{"compound": "Sc2MnRh3", "space_group": "Cmmm", "system": "(100) surface, 8.7 Å film", "method": "hybrid DFT (HSE06)", "computed E_gap [eV]": 0.00}
{"compound": "tetragonal Ag2AlBO4", "space_group": "I-4", "method": "hybrid DFT (HSE06)", "computed minimum direct band gap [eV]": 2.866}
{"compound": "tetragonal indium sulfide", "system": "Hg_In center (site 2 of 3), 1 in 16", "experimental value": "undoped In2S3 (beta, tetragonal, I41/amd): band gap 2.0 eV (single crystal, optical absorption)", "method": "hybrid DFT (HSE06)", "computed widest gap in the density of states around EF [eV]": 1.490, "computed energy of the lowest unoccupied state relative to the highest occupied state [eV]": 0.000, "largest atomic spin magnetic moment [Bohr magnetons]": 0.157}
{"compound": "hexagonal aluminum diboride (AlB2)", "space_group": "P6/mmm", "system": "Hf_Al center, 1 in 18", "method": "DFT (PBEsol)", "remark": "doubtful", "substitution energy E_sub [eV]": -1.81}
{"compound": "monoclinic BaAgAlGaSn", "space_group": "C2", "method": "SevenNet-l3i5 (machine-learned potential)", "atomic volume [Å³ per atom]": 25.8}
{"compound": "ScAu2Zn2Ga", "space_group": "P-3m1", "system": "(11-20) surface, 8.9 Å film", "method": "hybrid DFT (HSE06)", "work function [eV]": 4.22}
{"compound": "hexagonal Sc3ZnGa3Ge2", "space_group": "P-62m", "system": "(10-10) surface plane, 5.9 Å film", "method": "DFT (r2SCAN)", "work function [eV]": 3.39}
{"compound": "tetragonal LaScPd2", "space_group": "P4/mmm", "system": "(110) surface plane, 7.2 Å film", "method": "MACE-MPA-0 (machine-learned potential)", "surface energy σ [J/m^2]": 0.75}